evGW0@r²SCAN run on alpha-V2O5, +1.5% strain applied along the [010] axis finished: computed direct band gap = 4.360 eV; vs observed: unstrained V2O5 (Pmmn): smallest direct gap 2.3 eV (powder, diffuse reflectance)
AM05 run on cubic barium hafnium platinum oxide Ba2HfPtO6 (Fm-3m) finished: computed direct band gap = 1.512 eV
DFT-PBEsol run on rhombohedral NiAl4 intermetallic (R-3m) finished: ρλ figure of merit for c-axis transport = 7.306 10⁻¹⁶ Ω m²
Stillinger-Weber (force field) run on rhombohedral Zn7S5Te2 (R3m) finished: C44 = 26.39 GPa, isotropic Poisson ratio (VRH) = 0.346, longitudinal sound speed in the polycrystalline material = 5.800 km s⁻¹, shear sound speed (polycrystalline) = 2.811 km s⁻¹, θD from the mean sound velocity = 333.1 K